Calculated properties

ZrPtSe4 (P-3m1) by PBE+D3(BJ) → average volume per atom 22.2 Å3/atom
lead hafnium oxide (P4mm), uniaxial strain ε = -0.8% along [001] by GGA-PBEsol → ΔE vs. the undeformed cell 0.510 meV per atom, axial stress under uniaxial loading (tensile positive) -1.504 GPa
MgPdGa6 (P4/mmm) by MACE-MPA-0 (machine-learned potential) → single-crystal elastic constant C44 5.30 GPa, Hill-averaged Poisson ratio 0.439, longitudinal sound velocity v_l (polycrystalline) 3.312 km s⁻¹, polycrystalline transverse sound velocity 1.095 km s⁻¹, Debye temperature Θ_D from the average sound velocity 139.0 K
AlBNSb (R3m) by PET-OMAD-S (machine-learned potential) (remark: without LO-TO splitting) → ω_max(Γ) 838 cm⁻¹
MgZnSiGeO6 (R3) by RPBE (remark: doubtful) → hole effective mass (harmonic mean over directions) 3.123 m0
Hf2ZrTiS2Se6 (Cm), -0.75% biaxial strain in the (100) plane by r2SCAN+D3(BJ) → ΔE vs. the undeformed cell 1.463 meV per atom, mean in-plane normal stress in the tension-positive convention -1.167 GPa
CuAu-type In0.5Ga0.5As by GGA-PBEsol → average volume per atom 25.4 Å3/atom
LiC (Immm), +2% biaxial strain in the (010) plane by GGA-PBEsol → lowest optical phonon frequency at Γ (imaginary shown as negative) 265.8 cm⁻¹, average high-frequency dielectric constant 3.347, directionally averaged long-wavelength refractive index 1.829
Mg3ZnO4 (C2/c) by TPSS (remark: doubtful: it includes the strain energy of another functional's geometry) → ΔH_f -2.47 eV/atom
ScPdC2 (P4/nmm) by r²SCAN → electronic DOS in a window of about ±0.2 eV centered on the Fermi energy 0.367 states/eV per atom
InB3P4 (P-43m) by GFN1-xTB (tight binding) → average volume per atom 15.6 Å3/atom
diantimony tritelluride (R-3m), -1% biaxial strain parallel to (0001) by PBE+D3(BJ) → average volume per atom 31.2 Å3/atom [measured: unstrained Sb2Te3 (R-3m): volume 31.24 Å³/atom (diffraction)]
fluorite-type silicon(IV) oxide by MACE-MPA-0+D3(BJ) (machine-learned potential) → average volume per atom 7.8 Å3/atom [measured: SiO2 (P3221): volume 12.55 Å³/atom (diffraction)]
RhCuAl2 (P2/m) by MACE-MPA-0 (machine-learned potential) → ΔH_f -0.47 eV/atom
palmierite-type Ba3Nb2O8, sheared by +5.4% between the [0001] and [1-100] axes by GGA-PBEsol → ΔE vs. the undeformed cell 3.437 meV per atom, shearing stress (τ) 1.225 GPa
LaAlInN3 (P3m1) by PET-MAD-S 1.6 (machine-learned potential) → incompressibility 162 GPa